Simulation summary

DFT-PBE gives α-quartz-type carbon dioxide (pressure: 4 GPa) (remark: doubtful: it includes the strain energy of another functional's geometry) a relative enthalpy ΔH vs. the P41212 polymorph of 83.22 meV per atom.
DFT-PBEsol predicts that Ni (Fm-3m) (-1.5% biaxial strain in the (111) plane, other dimensions held) has a net magnetic moment μ of 0.6 μB per atom. Measurements on unstrained Ni (Fm-3m) find a saturation moment per atom of 0.604 μB (extrapolated to 0 K).
DFT-PBEsol predicts that ZnNa2GeO4 (Pmm2) has a lowest ω_opt(Γ) (< 0 if imaginary) of -286.3 1/cm.
DFT (r2SCAN) gives Sr4Al2PN (Amm2) a heat of formation of -0.5 eV/atom.
PET-OMAD-S (machine-learned potential) gives BaReO3 (P63mc) (+2% biaxial strain in the (0001) plane) a strain energy Es of 4.482 meV per atom and an average in-plane stress (σxx + σyy)/2 (tensile > 0) of 2.249 GPa.
EAM (force field) gives CuNiCo (C2) ((010)-plane biaxial strain: -3%) a mean atomic volume of 11 Å3/atom.
GFN1-xTB (tight binding) predicts that ordered In0.5Ga0.5N (Ima2) has a ΔE relative to the R3m configuration of -12.99 meV per atom.
DFT-PBE gives GaZnHgSb2 (P2/m) (pressure: 2 GPa) an a-axis length of 4.339 Å, a lattice constant b of 4.172 Å, a lattice parameter c of 7.278 Å, a crystallographic density Dx of 7.587 g/cm3, an average nearest-neighbor distance of 2.839 Å and a shortest Ga nearest-neighbour distance of 3.010 Å.
WC gives MgZrO3 (Cm) (-3.6% biaxial strain in the (001) plane) a theoretical energy gap of 2.7 eV.
DFT (r2SCAN) gives Zn3Mn (Pm-3m) (remark: not the ground state) a near-Fermi-level density of states (DOS, window half-width ≈ 0.2 eV) of 0.456 states/eV per atom, an average electron speed at the Fermi level of 6.673 10⁵ m/s, a spin polarization ratio near the Fermi energy of -40.15 % and a maximum local spin moment of 3.417 μB. Experiment gives Zn3Mn (α) an ordered moment of 2.5 μB (for Mn, neutron diffraction).
rev-vdW-DF2 predicts that germanium tetrabromide (P21/c) (pressure: 2 GPa) has a mean atomic volume of 29 Å3/atom. In experiments on GeBr4 (P21/c) at ambient pressure, the volume is 34.68 Å³/atom (93 K, diffraction).
DFT (r2SCAN) gives GaIn3AsSb3 (Pmm2) a mean atomic volume of 32 Å3/atom.
PBE+U predicts that V3KGe2O9 (P63/mmc) has an a-axis length of 5.995 Å and a lattice parameter c of 13.81 Å.
r²SCANh+D4 predicts that GaInCu2O4 (C2/m) has a theoretical lowest direct bandgap of 1.847 eV.
DFT-PBE predicts that a sheet of PTeAsSe2 (+6% uniaxial strain in its plane, at right angles to a shortest lattice vector) has an in-plane lateral strain of -0.586 %.
PET-MAD-S 1.6 (machine-learned potential) predicts that rhombohedral germanium selenide (+2% biaxial strain in (0001), no Poisson relaxation) (remark: doubtful: it relaxed to a cell whose proportions differ from the given one's by over 8%; without LO-TO splitting) has a highest phonon wavenumber at q = 0 (without LO–TO splitting) of 170 1/cm. Experiment gives unstrained GeSe (gamma, hexagonal layered, P63mc) a highest zone-centre phonon of 269 cm⁻¹ (Raman spectroscopy).
DFT (r2SCAN) predicts that hexagonal Laves phase Cr2Ta has a heat of formation of 0.1 eV/atom. Experiment gives Cr2Ta (phase not stated) a formation enthalpy of -0.0933 eV/atom.
hybrid DFT (HSE06) predicts that a freestanding sheet of indium monoselenide has a VBM depth below vacuum of 5.8 eV.
DFT-PBE gives Nb2ZrHfO8 (P2/m) a mean atomic volume of 11 Å3/atom.
LAK gives TiHfLaNaO6 (F-43m) an effective mass of electrons of 0.71 m_e.
GW (G0W0@LDA) gives tetragonal perovskite lead titanate ((001)-plane biaxial strain: +2%) a theoretical lowest direct bandgap of 4.319 eV.
DFT (r2SCAN) gives Zr10AlCd6Sn (P-31m) a heat of formation of -0.1 eV/atom.
SevenNet-l3i5 (machine-learned potential) predicts that NbRuCo3Cu3 (P-4m2) has an arithmetic mean of the Voigt and Reuss shear moduli of 46.66 GPa, a polycrystalline Young's modulus (Hill) of 129.8 GPa, a stiffness matrix element C11 of 252.1 GPa, a stiffness matrix element C12 of 186.8 GPa, a stiffness matrix element C13 of 174.7 GPa and a stiffness matrix element C33 of 218.9 GPa.
HSE06@PBE predicts that germanium diselenide (Fdd2) has a theoretical energy gap of 2.2 eV. In experiments on GeSe2 (amorphous, glass), the optical gap is 2.24 eV (approximate).